Calculated properties

ZrCaGeO₅ in P1̄
functional: DFT-r2SCAN
formation energy: -2.98 eV/atom

PtPb in P63/mmc
functional: DFT-r2SCAN
formation energy: -0.30 eV/atom
observed: formation enthalpy -69 kJ/mol, or -0.36 eV per atom (give or take 0.034, by direct synthesis calorimetry)

AlFeO₃ in R3̄
functional: r2SCAN+U
formation energy: -2.51 eV/atom

SnNa₂Se₃ in P2₁/c
functional: DFT-r2SCAN
formation energy: -0.93 eV/atom

BaMg2P2 in P-3m1
functional: r2SCAN+rVV10
formation energy: -1.13 eV/atom

Ne₆₃Ag in Fm3̄m
functional: rev-vdW-DF2
formation energy: 0.01 eV/atom

IrRh₃ in Pm3̄m
functional: DFT-r2SCAN
formation energy: -0.01 eV/atom

Rh4Si5 in P21/m
functional: DFT-r2SCAN
formation energy: -0.76 eV/atom

Ti₇ZrZn₁₆O₃₂ in C2
functional: r2SCANh
formation energy: -2.40 eV/atom

BiInSeS2 in P21/m
functional: DFT-r2SCAN
formation energy: -0.56 eV/atom

V₂MgO₆ in C2/m
functional: HSEsol
formation energy: -2.58 eV/atom
observed: formation enthalpy -526.19 kcal/mol (298 K)

InBi₂Te₄ in R3̄m
functional: vdW-DF-cx
formation energy: -0.22 eV/atom

Ga₂SiS in I4̄2d
functional: DFT-r2SCAN
formation energy: -0.34 eV/atom

NaMg4P3 in P4/mmm
functional: r2SCAN+rVV10
formation energy: -0.67 eV/atom

Ba₆Ge₅N₂ in Pmmn
functional: DFT-r2SCAN
formation energy: -0.74 eV/atom

Fe3GaSi2 in P-3m1
functional: DFT-r2SCAN
formation energy: -0.12 eV/atom

AgSi₃₁ in Cm
functional: DFT-r2SCAN
formation energy: 0.09 eV/atom

TcW₁₂Sc₇O₄₈ in P1
functional: DFT-r2SCAN
formation energy: -2.69 eV/atom

ZnMn₇N₂ in P4/mmm
functional: r2SCAN+rVV10
formation energy: -0.39 eV/atom

SnSrP in P4/nmm
functional: r2SCAN+rVV10
formation energy: -0.89 eV/atom

ZnRhTm in Pnma
functional: DFT-r2SCAN
formation energy: -0.82 eV/atom

sulvanite-type VCu₃Te₄ in P4̄3m
functional: r2SCAN+rVV10
formation energy: -0.28 eV/atom

Hf5Al3 in P63/mcm
functional: r2SCAN+rVV10
formation energy: -0.34 eV/atom

CuK₂Cs₄Si₂O₈ in P4₂/mnm
functional: DFT-r2SCAN
formation energy: -2.16 eV/atom

Y₈Si₁₁N in Imm2, spin-restricted
functional: DFT-r2SCAN
formation energy: -0.70 eV/atom

ZrNF in Pmmn
functional: optB86b-vdW
formation energy: -2.64 eV/atom

RhAs in Pnma
functional: DFT-r2SCAN
formation energy: -0.52 eV/atom

Mn12Ge5 in R32
functional: DFT-r2SCAN
formation energy: -0.15 eV/atom

Cu₄KAs₂ in R3̄m
functional: DFT-r2SCAN
formation energy: -0.23 eV/atom

Fe3CoAl4 in P4/mmm, no spin
functional: DFT-r2SCAN
formation energy: -0.19 eV/atom

Zn₂AuGd in Fm3̄m
functional: DFT-r2SCAN
formation energy: -0.45 eV/atom

Li3Sb in Fm-3m
functional: r2SCAN+rVV10
formation energy: -0.72 eV/atom